- Al2Ag2Te3Se in C2, monoclinic, tellurium-site fluorine, site 2a at 0 0.71 0, in the growth that favours it most: r²SCAN+rVV10 with HSE06 band edges energy of formation for net charge +1 with the electron chemical potential at the VBM 1.28 eV, energy of formation for net charge -1 with the electron chemical potential at the VBM 3.42 eV
- ErPrH2Cl4 in P-6m2, hexagonal, praseodymium-site zirconium, in equilibrium with the phases into which the crystal would decompose: r²SCAN+rVV10 with HSE06 band edges energy of formation for net charge +1 with the electron chemical potential at the VBM -1.43 eV, energy of formation for net charge 0 with the electron chemical potential at the VBM 2.16 eV, energy of formation for net charge -1 with the electron chemical potential at the VBM 7.15 eV
- InPt2U2 in P4/mbm, tetragonal, (201) surface plane, top layer Pt, then U: r²SCAN work function 3.36 eV
- SiSe2 in I4/mcm, tetragonal, silicon-site manganese, in the growth that favours it most: r²SCAN+rVV10 with HSE06 band edges (remark: further charges may be stable) energy of formation for net charge 0 with the electron chemical potential at the VBM 1.25 eV, energy of formation for net charge -1 with the electron chemical potential at the VBM 2.34 eV, energy of formation for net charge -2 with the electron chemical potential at the VBM 4.73 eV
- Sr6SeS5 in C2/m, monoclinic, vacancy on the selenium sublattice: r²SCAN+rVV10 with HSE06 band edges (remark: further charges may be stable) luminescence band width at 300 K for capture of an electron by the defect with charge +2 0.39 eV
- GeS in Pmma, orthorhombic: HSE06 calculated band gap of the monolayer 0.97 eV
- RuMgO4 in P2/c, monoclinic, (010) surface plane, top layer 4 O, then 2 Ru: r²SCAN site-projected magnetic moment of the outermost Ru atoms 0.51 μ_B
- LaSe2 in P2_1/c, monoclinic, selenium-site phosphorus, site 4e at 0.5 0.68 0.38, in the growth that favours it most: r²SCAN+rVV10 with HSE06 band edges defect formation energy at mid-gap 0.26 eV
- GeAsSe in Pnna, Cl on Se's site: r²SCAN+rVV10 with HSE06 band edges (1+/0) donor level above the valence band 1.43 eV, (1+/0) donor level below the conduction band 0.84 eV, (0/1-) acceptor level above the valence band 1.51 eV, (0/1-) acceptor level below the conduction band 0.76 eV
- baddeleyite-type HfO2, carbon–fluorine defect pair (C_O–F_O): PBE0 (4+/2+) transition level above the valence band 2.96 eV, (2+/1-) transition level above the valence band 3.12 eV
- InTi3N in Pm-3m, cubic, dilute Cu solute: r²SCAN (remark: it replaces In) enthalpy of solution at saturation 0.11 eV, change in volume on solute incorporation -7.6 Å³ per solute atom
- CoSeO4·5H2O in P-1, triclinic, (01-1) surface plane, top layer H (out of OH3), then H (out of OH), O, half a plane of O, H, H, half a plane of O, O (out of OH), SeH, OH2 (out of OH3) and H, from the bulk band edges: r²SCAN+U+rVV10 E_vac − E_VBM 6.35 eV
- hexagonal antiperovskite Ba3SbN, (10-11) surface plane, top layer half a plane of N, then 2 Ba: r²SCAN+rVV10 surface energy per unit area 0.76 J/m2
- Ag3RbS2 in C2/m, monoclinic, interstitial hydrogen atom: DD-RSH-CAM (1+/1-) transition level above the valence band 1.35 eV, (1+/1-) transition level below the conduction band 0.20 eV
- Sr5Ga6O14 in P21/c, Ga vacancy, site 4e at 0.39 0.06 0.21: r²SCAN with HSE06 band edges (remark: further charges may be stable) (1-/3-) transition level above the valence band 2.46 eV, (1-/3-) transition level below the conduction band 2.30 eV
- BiGeTe3 in P-31m, (11-26) surface, ending in 1.5 Te (out of BiGeTe3) over Ge0.5Te1.5 (out of BiGeTe3), BiGe0.5Te1.5 (out of BiGeTe3), BiGeTe1.5 (out of BiGeTe3) and BiGeTe3, from the bulk band edges: r²SCAN+rVV10 E_vac − E_VBM 5.11 eV
- monoclinic InSe in C2/m, F on Se's site: DD-RSH-CAM (1+/1-) transition level above the valence band 1.37 eV, (1+/1-) transition level below the conduction band 0.31 eV
- LaTlGeSe4 in Pbca, orthorhombic: r²SCAN+rVV10 cell volume per atom 28.1 A^3/atom; vs experimental value: volume 28.07 Å³/atom (175 K, diffraction)
- Ir3ScB4 in P6_3/m, hexagonal, neutral vacancy on the iridium sublattice, Ir-rich: r²SCAN E_f (unrelaxed) 3.75 eV, ΔM_tot 0.0 μ_B
- Ca2Ba3Si2N6 in C2/c, monoclinic, nitrogen on the silicon site: r²SCAN with HSE06 band edges no. of unpaired electrons for defect charge +1 0.00, no. of unpaired electrons for defect charge -1 0.00, no. of unpaired electrons for defect charge -2 1
- W2Ba3O9 in R-3c, rhombohedral, oxygen-site carbon, site 36f at -0.0 0.16 0.09: HSE06 (remark: further charges may be stable) (1+/2-) transition level below the conduction band 1.84 eV
- Cu3SbS4 in Pmn21, interstitial Sb: r²SCAN with HSE06 band edges (remark: further charges may be stable) no. of unpaired electrons for defect charge +2 1, no. of unpaired electrons for defect charge +1 0.00
- Ir2TbSi2 in I4/mmm, tetragonal, (103) surface plane, top layer Ir, then Si: r²SCAN azimuthally averaged tensile surface stress 0.1 N/m
- Sn2Mg2As3P in C2, monoclinic, (001) surface plane, top layer half a plane of As, then Mg, from the bulk band edges: r²SCAN+rVV10 E_vac − E_VBM 4.81 eV